Calculated properties

C12Hf18Te5 (space group P-31m) was studied in DFT (r2SCAN), where its heat of formation equals -0.91 eV/atom. MgO5Si2 (space group Cmme) was studied in DFT (r2SCAN), where its average volume per atom equals 14.6 Å3/atom. ordered Cd0.5Zn0.5S (space group Pna2_1) was studied in r²SCAN+rVV10, where its average volume per atom equals 22.0 Å3/atom. The (201) surface plane of Al2NbTi (space group Cmmm) was studied in DFT (r2SCAN), where its specific surface energy equals 1.86 J/m^2. Within DFT (r2SCAN), the (221) surface plane of MoTaW2 (space group C2/m) is found to have a WF of 4.73 eV. W3Co3C (space group Fd-3m) was studied in DFT (r2SCAN), where its highest magnetic moment on any atom equals 1.74 μ_B, its magnetisation μ0M equals 0.69 T, its magnitude of the spin polarization at the Fermi level equals 16 % and its E(lowest non-FM order) − E(FM) equals 93 meV per magnetic atom. The (201) surface plane of B2MnSc (space group Pnma) was studied in DFT (r2SCAN), where its WF equals 3.99 eV. Within G0W0 from r²SCAN, HfO8Rb4Y2Zn (space group Cmce) is found to have a bandgap calculated with G0W0 of 5.23 eV. Ruddlesden–Popper O7Sr3Ti2 (space group I4/mmm) was studied in DFT (r2SCAN), where its average volume per atom equals 12.9 Å3/atom. In the lab, it shows a volume of 12.92 Å³/atom (diffraction). Within DFT (r2SCAN), the (001) surface plane of Al2GeZr (space group Pmma) is found to have a specific surface energy of 1.09 J/m^2. CrGe6Sn6Te13 (space group R3) was studied in DFT (r2SCAN), where its average volume per atom equals 29.8 Å3/atom. Within DFT (r2SCAN), ordered MgTe0.5S0.5 (space group I-42d) is found to have an incompressibility of 47 GPa.